GW (G₀W₀@r2SCAN) run on Ca16TiGe15N32 (#82), start: r²SCAN finished: calculated band gap = 4.48 eV
DFT (r2SCAN) run on Y2GaSbO7 (#74) finished: calculated band gap = 3.39 eV
DD-RSH-CAM with spin-orbit coupling run on ordered Mg0.75Zn0.25S (#215) finished: calculated band gap = 5.08 eV
DD-RSH-CAM with spin-orbit coupling run on Al6Ge5 (R-3c) finished: calculated band gap = 0.57 eV
hybrid DFT (HSE06) run on PtGaO4 (platinum gallium oxide) (#65) finished: calculated band gap = 0.00 eV
hybrid DFT (HSE06) run on Ta4Nb8O28ClF3 (#65) finished: calculated band gap = 3.30 eV
hybrid DFT (HSE06) run on CaGeN2 (I-42d) finished: calculated band gap = 4.09 eV
hybrid DFT (HSE06) run on Y8Sc23TiO48 (yttrium scandium titanium oxide) (#3) finished: calculated band gap = 2.45 eV
DFT (r2SCAN) run on LaPd6As4 (lanthanum palladium arsenide) (#187) finished: calculated band gap = 0.00 eV
G0W0 with spin-orbit coupling run on Ga2GeTe2 (#156) finished: calculated band gap = 1.02 eV
rev-vdW-DF2 run on Mg2Al2Se5 (magnesium aluminum selenide) (#164) finished: calculated band gap = 1.12 eV
G0W0 with spin-orbit coupling run on Sr3Ga3N5 (strontium gallium nitride) (#2) finished: calculated band gap = 2.76 eV
r2SCANh run on Mg2GaPN4 (Pmn21) finished: calculated band gap = 3.97 eV
DD-r2SCANH with spin-orbit coupling run on CsYZnTe3 (Cmcm) finished: calculated band gap = 2.35 eV
DFT (r2SCAN) run on MgZr4N (magnesium zirconium nitride) (#15) finished: calculated band gap = 0.00 eV
hybrid DFT (HSE06) run on orthorhombic BeSiN2 finished: calculated band gap = 6.49 eV
hybrid DFT (HSE06) run on beta-BaCu2S2 finished: calculated band gap = 1.45 eV [observed: BaCu2S2 (phase not stated): band gap = 2.3 eV]
DD-r2SCANH with spin-orbit coupling run on ilmenite CdTiO3 finished: calculated band gap = 5.23 eV [observed: CdTiO3 (R-3): band gap = 4.03 eV (film, 174.85 nm, UV-Vis transmission)]
DFT (r2SCAN) run on Ta2GaB (tantalum gallium boride) (#194) finished: calculated band gap = 0.00 eV
hybrid DFT (HSE06) run on LiSbF4 (#198) finished: calculated band gap = 6.71 eV
hybrid DFT (HSE06) run on RaGe4O9 (#150) finished: calculated band gap = 5.00 eV
hybrid DFT (HSE06) run on MgVO3 (magnesium vanadium oxide) (#63) finished: calculated band gap = 4.03 eV
hybrid DFT (HSE06) run on YSc5N6 (yttrium scandium nitride) (#12) finished: calculated band gap = 0.95 eV
hybrid DFT (HSE06) run on SrMgH4 (strontium magnesium hydride) (#36) finished: calculated band gap = 3.70 eV
hybrid DFT (HSE06) run on johannsenite (CaMnSi2O6) finished: calculated band gap = 4.61 eV
hybrid DFT (HSE06) run on Ni7AlS16 (nickel aluminum sulfide) (#148) finished: calculated band gap = 0.80 eV
DFT (r2SCAN) run on BeAlB (F-43m) finished: calculated band gap = 0.00 eV
evGW0 run on ordered GeSe0.875S0.125 (#2) finished: calculated band gap = 1.64 eV
DFT (r2SCAN) run on MnIr3Al4 (Pmmm) finished: calculated band gap = 0.00 eV
hybrid DFT (HSE06) run on Ga2VO4 (gallium vanadium oxide) (#74) finished: calculated band gap = 0.55 eV
hybrid DFT (HSE06) run on Ba2DyBiO6 (barium dysprosium bismuth oxide) (#12) (remark: 4f levels left out) finished: calculated band gap = 3.67 eV
DFT (LDA) run on LaNi4Si (Cmmm) finished: calculated band gap = 0.00 eV